formula  symmetry  case  method  result  lab value
Hf3ZrSe8  C2/m  -  LDA  ρ_calc 7.349 g cm⁻³; mean nearest-neighbor separation 2.600 Å; cell parameter a 13.14 Å; cell parameter along the b axis 7.413 Å; c lattice constant 5.838 Å; lattice angle β of the conventional cell 90.01 °  -
InKH2S2  Pm  -  GGA-PBEsol  ρ_calc 3.024 g cm⁻³; mean nearest-neighbor separation 1.882 Å; cell parameter a 3.744 Å; cell parameter along the b axis 5.315 Å; c lattice constant 6.351 Å; lattice angle β of the conventional cell 107.1 °  -
TiW  Pm-3m  +1% biaxial strain in the (001) plane  GGA-PBEsol  ρ_calc 12.35 g cm⁻³; mean nearest-neighbor separation 2.726 Å; shortest W–neighbor distance in the first coordination shell 2.726 Å; maximum first-shell W–neighbour separation r_max 2.726 Å; lattice strain perpendicular to the (001) planes -1.334 %  -
ordered Ge1.5Sn1.5N4  Pm  -  GGA-PBE  ρ_calc 5.559 g cm⁻³; mean nearest-neighbor separation 1.927 Å; cell parameter a 8.340 Å; cell parameter along the b axis 3.290 Å; c lattice constant 8.426 Å; lattice angle β of the conventional cell 117.6 °  -
tetragonal TiBaO3  P4mm  under 4 GPa pressure  GGA-PBE  ρ_calc 5.960 g cm⁻³; mean nearest-neighbor separation 2.095 Å; shortest Ti nearest-neighbor distance 1.841 Å  TiBaO3 (P4mm) at ambient pressure: density 6.017 g/cm³
Mo2N  R-3m  -  r²SCAN+D3(BJ)  ρ_calc 9.598 g cm⁻³; mean nearest-neighbor separation 2.142 Å; cell parameter a 2.874 Å; c lattice constant 14.94 Å; average of the 3 shortest interatomic distances from the Mo site 2.142 Å  Mo2N (cubic, Fm-3m): density 9.46 g/cm³ (298 K)
Y2Al3BN6  Cm  -  GGA-PBE  ρ_calc 3.933 g cm⁻³; mean nearest-neighbor separation 1.840 Å; cell parameter a 12.27 Å; cell parameter along the b axis 3.172 Å; c lattice constant 7.679 Å; lattice angle β of the conventional cell 92.78 °  -
Cu2ZnPbS4  I-4  -  GGA-PBE  ρ_calc 5.141 g cm⁻³; mean nearest-neighbor separation 2.357 Å; cell parameter a 5.545 Å; c lattice constant 11.09 Å; average of the 4 shortest interatomic distances from the Pb site 2.637 Å  -
Ti2CaPbO6  I-42m  -  GGA-PBEsol  ρ_calc 6.302 g cm⁻³; mean nearest-neighbor separation 2.067 Å; cell parameter a 5.429 Å; c lattice constant 7.850 Å; average of the 12 shortest interatomic distances from the Pb site 2.747 Å  -
Ag4PbSb2  R-3m  -  GGA-PBE  ρ_calc 8.866 g cm⁻³; mean nearest-neighbor separation 2.936 Å; cell parameter a 4.752 Å; c lattice constant 25.34 Å; average of the 14 shortest interatomic distances from the Pb site 3.606 Å  -
SnPd6GeSi  P-6  -  GGA-PBE  ρ_calc 9.957 g cm⁻³; mean nearest-neighbor separation 2.539 Å; cell parameter a 6.826 Å; c lattice constant 3.546 Å; first-shell ⟨d⟩ at the Pd site 2.829 Å  -
ZrSr2GeO6  Pmm2  -  PBE+D3(BJ)  ρ_calc 5.638 g cm⁻³; cell parameter a 4.040 Å; cell parameter along the b axis 7.848 Å; average of the 4 shortest interatomic distances from the Sr site 2.726 Å  -
IrSe2  P42/mnm  -  GGA-PBE  ρ_calc 9.109 g cm⁻³; mean nearest-neighbor separation 2.482 Å; cell parameter a 5.691 Å; c lattice constant 3.942 Å; average of the 3 shortest interatomic distances from the Se site 2.496 Å  -
ordered In0.75Ga0.25Te  P3m1  -  PBE+D3(BJ)  ρ_calc 5.648 g cm⁻³; mean nearest-neighbor separation 2.761 Å; cell parameter a 4.250 Å; c lattice constant 17.38 Å; average of the 3 shortest interatomic distances from the Te site 2.818 Å  -
In6BAs7  R3m  -  GGA-PBE  ρ_calc 5.287 g cm⁻³; mean nearest-neighbor separation 2.552 Å; cell parameter a 4.262 Å; c lattice constant 73.32 Å; average of the 4 shortest interatomic distances from the B site 2.416 Å  -
CdTe  -  -  PBE+D3(BJ)  ρ_calc 5.756 g cm⁻³; mean nearest-neighbor separation 2.823 Å; cell parameter a 6.518 Å; shortest Cd nearest-neighbor distance 2.823 Å  density 5.86 g/cm³ (cubic), a = 6.481 Å
HfGeO4  P-421m  -  GGA-PBE  ρ_calc 7.770 g cm⁻³; mean nearest-neighbor separation 1.953 Å; cell parameter a 4.668 Å; c lattice constant 6.181 Å; average of the 6 shortest interatomic distances from the Hf site 2.081 Å  -
rock-salt PbTe  Fm-3m  -1.2% uniaxial strain along [001]  GGA-PBEsol  ρ_calc 8.442 g cm⁻³; mean nearest-neighbor separation 3.179 Å; shortest Pb–neighbor distance in the first coordination shell 3.179 Å; maximum first-shell Pb–neighbour separation r_max 3.218 Å; average lateral strain 0.035 %  unstrained PbTe (altaite, Fm-3m): density 8.16 g/cm³ (293 K)
PbSnGe3SiN8  Pm  -  GGA-PBE  ρ_calc 5.922 g cm⁻³; mean nearest-neighbor separation 1.865 Å; cell parameter a 8.151 Å; cell parameter along the b axis 3.201 Å; c lattice constant 8.285 Å; lattice angle β of the conventional cell 117.5 °  -
cubic AlLaO3  Pm-3m  [001] axis strained uniaxially by -3%  GGA-PBEsol  ρ_calc 6.735 g cm⁻³; mean nearest-neighbor separation 2.018 Å; shortest La–neighbor distance in the first coordination shell 2.636 Å; maximum first-shell La–neighbour separation r_max 2.686 Å; average lateral strain 0.842 %  unstrained AlLaO3 (rhombohedral perovskite, R-3c): density 6.51 g/cm³
Hg2WO4  C2/c  -  r²SCAN+rVV10  ρ_calc 9.568 g cm⁻³; mean nearest-neighbor separation 1.936 Å; cell parameter a 8.729 Å; cell parameter along the b axis 11.46 Å; c lattice constant 4.928 Å; lattice angle β of the conventional cell 114.0 °  a = 8.73, b = 11.476, c = 4.932 Å (diffraction cell quoted from ICSD 90085, on the paper's own axes)
rock-salt MgS  Fm-3m  -  GGA-PBE  ρ_calc 2.625 g cm⁻³; mean nearest-neighbor separation 2.612 Å; cell parameter a 5.225 Å; average of the 6 shortest interatomic distances from the Mg site 2.612 Å  density 2.66 g/cm³ (NaCl type), a = 5.203 Å (powder, X-ray diffraction)
fcc Co  -  -  GGA-PBE  ρ_calc 8.997 g cm⁻³; mean nearest-neighbor separation 2.487 Å; cell parameter a 3.517 Å; average of the 12 shortest interatomic distances from the Co site 2.487 Å  density 8.7 g/cm³ (α, fcc, high-temperature phase), a = 3.544 Å (β, fcc, 298 K)
CuNi3  I4/mmm  -  GGA-PBEsol  ρ_calc 9.396 g cm⁻³; mean nearest-neighbor separation 2.463 Å; cell parameter a 3.489 Å; c lattice constant 6.957 Å; average of the 12 shortest interatomic distances from the Cu site 2.465 Å  -
SrCO3  Pnma  -  GGA-PBE  ρ_calc 3.300 g cm⁻³; mean nearest-neighbor separation 1.540 Å; cell parameter a 7.130 Å; cell parameter along the b axis 8.988 Å; c lattice constant 4.637 Å; average of the 6 shortest interatomic distances from the Sr site 2.545 Å  density 3.7 g/cm³ (288 to 298 K), a = 6.023 Å (powder X-ray diffraction, on the paper's own axes)
SC16 GaAs  Pa-3  -  GGA-PBE  ρ_calc 5.490 g cm⁻³; mean nearest-neighbor separation 2.450 Å; cell parameter a 7.047 Å; shortest Ga nearest-neighbor distance 2.450 Å  GaAs (cubic, F-43m): density 5.32 g/cm³ (298 K)
TeGeO4  Cmmm  -  GGA-PBEsol  ρ_calc 6.150 g cm⁻³; mean nearest-neighbor separation 1.960 Å; cell parameter a 6.755 Å; cell parameter along the b axis 6.805 Å; c lattice constant 3.104 Å; average of the 6 shortest interatomic distances from the Ge site 1.942 Å  -
NaCuClI  R3m  at 2 GPa  GGA-PBE  ρ_calc 4.054 g cm⁻³; mean nearest-neighbor separation 2.493 Å; average of the 6 shortest interatomic distances from the Cu site 2.796 Å  -
Ir2PbSrO6  Pmn21  -  GGA-PBE  ρ_calc 10.13 g cm⁻³; mean nearest-neighbor separation 2.124 Å; cell parameter a 7.935 Å; cell parameter along the b axis 5.701 Å; c lattice constant 5.617 Å; average of the 6 shortest interatomic distances from the Ir site 2.053 Å  -
BiSeBr  Pnma  -  LDA  ρ_calc 7.312 g cm⁻³; mean nearest-neighbor separation 2.842 Å; cell parameter a 8.000 Å; cell parameter along the b axis 4.055 Å; c lattice constant 10.30 Å; average of the 2 shortest interatomic distances from the Br site 3.043 Å  density 6.94 g/cm³ (298 K, X-ray), a = 8.214, b = 4.108, c = 10.477 Å (powder XRD, on the paper's own axes)
AgLiCl2  I41/amd  -  LDA  ρ_calc 4.345 g cm⁻³; mean nearest-neighbor separation 2.499 Å; cell parameter a 5.209 Å; c lattice constant 10.46 Å; first-shell ⟨d⟩ at the Cl site 2.463 Å  -
SbB5N6  Amm2  -  PBE+D3(BJ)  ρ_calc 3.429 g cm⁻³; mean nearest-neighbor separation 1.528 Å; cell parameter a 6.613 Å; cell parameter along the b axis 8.119 Å; c lattice constant 4.688 Å; average of the 3 shortest interatomic distances from the Sb site 2.079 Å  -